Calculated properties

sulvanite-type copper tantalum selenide (P-43m, No. 215), uniaxial strain ∥ [111]: -1% / PBE (remark: doubtful) / uniaxial stress σ (positive in tension) -0.492 GPa
HfPtS4 (P2/m), +1.6% uniaxial strain along [001] / PBE+D3(BJ) / d_max from Pt to its first coordination shell 2.446 angstrom / average transverse strain -0.384 %
ordered Ga0.75Al0.25N (Pm, No. 6) / PBE / electron effective mass m* 0.20 mₑ
Sb2STe2 (Cm), at 6 GPa / r²SCAN+D3(BJ) / a-axis length 14.31 angstrom / lattice parameter b 4.005 angstrom / unit-cell edge length c 9.120 angstrom / crystallographic density Dx 6.756 g/cm3 / avg. NN distance rNN 2.703 angstrom / minimum first-shell distance around Sb 2.475 angstrom
trirutile lithium hexafluorotitanate, uniaxial strain ∥ [100]: -1.5% / r2SCAN (remark: without LO-TO splitting) / ω_max(Γ) 711 cm-1
Ca2AsBr (P-6m2, No. 187) / PBE / cell volume per atom 33.7 Å^3/atom
face-centered cubic gold / PBEsol / elastic stiffness constant C44 34.84 GPa; vs experiment: C44 42 GPa (cubic, single crystal, 296.5 K)
Nb2O5 (niobium(V) oxide) (P21/m, No. 11) / MACE-MPA-0 (machine-learned potential) (remark: doubtful: it includes the strain energy of another functional's geometry) / energy relative to the C2/c phase 47.41 meV atom⁻¹
ScBa2NbO6 (P4/mmm, No. 123), under biaxial strain of +3% in the (001) plane / PBEsol (remark: doubtful) / electron effective mass m* 0.46 mₑ
Ga3PAs2 (P3m1, No. 156) / GFN1-xTB (tight binding) / VRH shear modulus G 30.52 GPa / Young's modulus E in the Hill approximation 78.40 GPa / elastic stiffness constant C11 106.1 GPa / elastic stiffness constant C12 43.89 GPa / elastic stiffness constant C13 33.49 GPa / elastic stiffness constant C33 111.6 GPa
Mg5ZnO6 (Cm, No. 8) / r2SCAN (remark: doubtful: it includes the strain energy of another functional's geometry) / formation energy per atom -2.69 eV atom⁻¹
HfSSe (P3m1, No. 156), [1-100], [0001] shear strain component = +2.25% / LDA / energy relative to the unstrained structure 0.497 meV atom⁻¹ / stress in shear 0.331 GPa
ordered Cd0.5Zn0.5WO4 (P2, No. 3), under biaxial strain of -1.5% in the (100) plane / PET-OMat-S (machine-learned potential) / cell volume per atom 12.3 Å^3/atom
MgCd3Zn3O7 (Cm, No. 8), uniaxial strain ∥ [001]: +0.8% / PBE / cell volume per atom 14.2 Å^3/atom
ordered Mg0.4Cd0.4Hg0.2S (P3m1, No. 156) / PET-OMat-S (machine-learned potential) / VRH shear modulus G 17.91 GPa / Young's modulus E in the Hill approximation 48.31 GPa / elastic stiffness constant C11 78.17 GPa / elastic stiffness constant C12 44.80 GPa / elastic stiffness constant C13 37.73 GPa / elastic stiffness constant C33 82.77 GPa
ordered Hf0.5Zr0.5Se2, free-standing 2D crystal / PBEsol / ionisation energy 5.49 eV
cubic tantalum carbide, under 3 GPa pressure / PBEsol / near-Fermi-level density of states (DOS, window half-width ≈ 0.2 eV) 0.311 states/eV per atom / Fermi-surface average of vF 9.677 10⁵ m/s
AuCu2Pt (F-43m, No. 216) / rVV10 / formation energy per atom 0.02 eV atom⁻¹
ordered GaP0.5As0.5 (P3m1, No. 156), under biaxial strain of -2% in the (10-10) plane / PBEsol / lowest zone-centre optic mode frequency (negative when imaginary) 56.82 cm-1
HoMn3InSe6 (P1, No. 1) / PBE / cell volume per atom 27.7 Å^3/atom
alpha-quartz silica (P3221, No. 154), uniaxial strain ∥ [0001]: -1.2% / PBE / lowest zone-centre optic mode frequency (negative when imaginary) 114.3 cm-1 / one-third of the trace of the high-frequency dielectric tensor 2.429; vs experiment: unstrained SiO2 (α-quartz, P3121): electronic permittivity 2.4
MnFePd3Co3 (P2/m), +4.5% biaxial strain in the (010) plane / PBEsol / near-Fermi-level density of states (DOS, window half-width ≈ 0.2 eV) 0.922 states/eV per atom / electron spin polarization in an energy window around EF -56.55 % / largest on-site spin moment 3.387 μB / energy relative to the unstrained structure 22.81 meV atom⁻¹ / mean in-plane stress σ∥ (positive = tensile) 5.272 GPa
rhombohedral double perovskite Ba2BiTaO6, under biaxial strain of -1% in the (0001) plane / PBE0@PBE / calculated band gap 4.46 eV; vs experiment: Ba2BiTaO6 (R-3): band gap 3.2 eV (film, 40 nm, optical absorption)
Co2NiPt3 (P-3m1, No. 164) / PBE / crystallographic density Dx 15.52 g/cm3 / avg. NN distance rNN 2.578 angstrom / a-axis length 4.253 angstrom / unit-cell edge length c 5.204 angstrom / average of the 8 shortest interatomic distances from the Pt site 2.605 angstrom
ErZn5 (P6/mmm) / r2SCAN (remark: doubtful) / near-Fermi-level density of states (DOS, window half-width ≈ 0.2 eV) 0.801 states/eV per atom
BaSrHf2O6 (P4/mmm), P4/mmm order with 33% unlike pairs / PET-OMAD-S+D3(BJ) (machine-learned potential) / cell volume per atom 13.8 Å^3/atom
h-boron nitride / rev-vdW-DF2 / a-axis length 2.513 angstrom / unit-cell edge length c 6.574 angstrom / crystallographic density Dx 2.293 g/cm3 / avg. NN distance rNN 1.451 angstrom; vs experiment: a = 2.504, c = 6.6 Å (hexagonal, graphite-type), density 2.25 g/cm³ (layered, graphite-like)
Sc5AlIn2N8 (P2), -0.75% biaxial strain in the (001) plane / SevenNet-0 (machine-learned potential) / cell volume per atom 11.3 Å^3/atom
YNbO4 (Cmmm), at 6 GPa / r2SCAN / directional harmonic mean hole mass ⟨1/mh*⟩⁻¹ 2.155 mₑ
ZrS2 (zirconium disulfide), free-standing 2D crystal, -1.5% uniaxial strain along the shortest lattice vector / WC / electron affinity 5.36 eV
ordered In0.875Ga0.125As0.125Sb0.875 (R3m, No. 160), uniaxial strain ∥ [0001]: -1.2% / PET-OMat-S (machine-learned potential) / cell volume per atom 34.7 Å^3/atom
ordered Si0.5Ge0.5O2 (Cmmm, No. 65) / HSE06 / calculated band gap 4.70 eV